Computed values

compound & symmetry & case & theory & remark & result & expt. \\
\hline
CoSi₂ & - & (111) surface slab, thickness of about 12 Å, with substitution of the outermost Si by Ta & PBE & - & electronic DOS in a window of about ±0.2 eV centered on the Fermi energy 0.341 states/eV per atom & - \\
trigonal Mg₂CdZn₃O₆ & No. 156 & N_O center (site 3 of 6), on 1 of 18 sublattice sites & r²SCANh & doubtful & computed largest eigenvalue gap in the neighborhood of the Fermi level 1.005 eV & - \\
Li2LuCl5 & I4/m & (100) surface, 8.1 Å film & LDA & - & avg. NN distance r_NN 2.328 Å; film thickness (nucleus to nucleus) 7.843 Å; minimum atomic pair distance r_min 2.144 Å & - \\
monoclinic Pt₆NiIrSi₈ & No. 8 & - & PET-OMat-S (machine-learned potential) & - & formation energy -0.66 eV atom⁻¹ & - \\
monoclinic In₂GaAlSb₄ & No. 8 & - & PBE & - & formation energy -0.13 eV atom⁻¹ & - \\
TiSn2SSe5 & Cm & - & PBE+D3(BJ) & - & lattice parameter a 13.30 Å; cell length b 3.696 Å; c-axis length 8.861 Å & - \\
hexagonal Li₂SO & No. 186 & - & PBE+D3(BJ) & doubtful: the cell and its end members may not have kept one structure & ΔE_mix vs. P63/mmc LiO and P63/mmc LiS 67.28 meV per atom & - \\
rhombohedral GeSi₅N₈ & No. 166 & neutral Hᵢ center, 28-atom supercell & optB86b-vdW & - & computed largest eigenvalue gap in the neighborhood of the Fermi level 2.063 eV; computed energy separation between the highest filled and lowest empty states 0.000 eV & - \\
Pb2SeS & P4/mmm & - & PBEsol & doubtful: the gap is so narrow that the bands may be crossed or inverted & computed band-gap energy 0.06 eV & PbS0.5Se0.5 (alloy, Fm-3m): band gap = 0.33 eV (300 K) \\
Na2AgIn3S6 & C2/m & - & PBEsol & doubtful & total (electronic + ionic) dielectric constant 20.2 & - \\
Ba3Zr2TiO9 & P-3m1 & - & r2SCAN & - & computed band-gap energy 2.95 eV & - \\
SnGeS₄ & - & 2D sheet & PBE+D3(BJ) & - & electron effective mass 0.40 m_e & - \\
BiSbSTe₂ & - & 2D sheet & PBE+D3(BJ) & - & computed band-gap energy 0.81 eV & - \\
rhombohedral In₂GaAlP₄ & No. 160 & Te_P center (next to 1 Ga and 3 In), doped with 6.25% tellurium & PBE & - & lattice parameter a 4.085 Å; c-axis length 40.26 Å; avg. dopant–NN distance (4 neighbors) 2.788 Å; volume change per atom 2.805 % & - \\
PdNi₅ & - & (100) surface slab, roughly 8 Å in thickness, a {110} face of the cubic parent, outermost nickel substituted with platinum & PBEsol & - & magnetic moment per atom 0.48 μ_B/atom & - \\
monoclinic ScAlO₃ & No. 12 & - & PBE & doubtful: it includes the strain energy of another functional's geometry & formation energy -3.23 eV atom⁻¹ & - \\
trigonal Fe₃CoPtNi & No. 156 & - & LDA & - & magnetic moment per atom 1.63 μ_B/atom & - \\
MnAlGe & - & (001) surface slab, thickness of about 12 Å, with substitution of the outermost Al by Ga & PBE & - & magnetic moment per atom 0.75 μ_B/atom & - \\
ZrN & P63/mmc & neutral Zr vacancy, 36-atom cell, N-rich & PBE & doubtful: it includes the strain energy of another functional's geometry & energy of formation 0.68 eV & - \\
orthorhombic YAl₂N₃ & No. 36 & (110) slab, 5.0 Å slab & HSE06 & - & E_vac − E_VBM 4.06 eV & - \\
monoclinic Zn₉Te₈Cl & No. 8 & close dopant pair & r2SCAN & doubtful & binding energy E_b of the defect pair (negative for attraction) -1.834 eV & - \\
monoclinic SnSi₃CGe₃ & No. 6 & - & PBEsol & - & electronic DOS in a window of about ±0.4 eV centered on the Fermi energy 0.193 states/eV per atom & - \\
orthorhombic Ag₃TaS₂Te₂ & No. 35 & - & PBE & - & V/N 31.0 Å3/atom & - \\
cubic Hf₃N₄ & No. 220 & neutral Cuᵢ center, in the nitrogen-rich limit, using a cell of 28 atoms & PBEsol & - & energy of formation 2.18 eV & - \\